MgZn2O3 in P3m1 / PBE0@PBE / calculated minimum direct band gap 3.868 eV [lab value: MgZn2O3 (alloy, P63mc): band gap = 3.99 eV (film, optical transmission)]
B3 AlP / hybrid DFT (HSE06) / calculated minimum direct band gap 4.168 eV [lab value: smallest direct gap = 3.62 eV]
ZrHfO₄ in #115, [110] axis strained uniaxially by +0.8% / DFT (r2SCAN) / calculated minimum direct band gap 4.832 eV
TiZrPb₂O₆ in #25, (001) in-plane biaxial strain of +3% / DFT (r2SCAN) (remark: doubtful: the cells may differ in a second way, such as a distortion that only some of them made, so their differences needn't come from the stated change) / calculated minimum direct band gap 3.061 eV
TiHfPb₂O₆ in #87, (001) in-plane biaxial strain of -1.6% / hybrid DFT (HSE06) / calculated minimum direct band gap 3.469 eV
Cd₃SeTe₂ in #44, (010) in-plane biaxial strain of -1.5% / HSE06@PBE / calculated minimum direct band gap 1.182 eV
Ga3P2As in Cc, -3% biaxial strain in the (001) plane / HSE06@PBE / calculated minimum direct band gap 2.380 eV
PbTlI₃ in #221, using the CsPbI₃ cell parameters / GW (G0W0 from PBE) / calculated minimum direct band gap 2.157 eV [lab value: unstrained PbTlI3 (Cmcm): band gap = 2.3 eV]
TiSiC2 in P3m1, on the lattice of HfSiC2 / AM05 / calculated minimum direct band gap 1.220 eV
CuAu-ordered GaInP₂ in #115 / DFT-PBEsol / calculated minimum direct band gap 0.886 eV [lab value: Ga0.5In0.5P (alloy, F-43m): band gap = 1.9 eV (298 K, direct, random alloy (disordered Ga/In))]
MnTiO3 in R3c, at 8 GPa / DFT (r2SCAN) / calculated minimum direct band gap 1.544 eV
SnO, atomically thin sheet, under an in-plane biaxial strain of +3% / DFT-PBE / calculated minimum direct band gap 2.580 eV
antifluorite Li₂Te / PBE+D3 / calculated minimum direct band gap 3.260 eV
WTe2, sheet, +1.6% biaxial strain in its plane / DFT-PBE / calculated minimum direct band gap 0.925 eV
SiO₂ in #56 / HSE06@PBE / calculated minimum direct band gap 7.487 eV [lab value: SiO2 (P42/mnm): optical gap = 8.75 eV (single crystal, 290 K, optical absorption threshold)]
ZnPbSSe in #156 / HSEsol / calculated minimum direct band gap 2.012 eV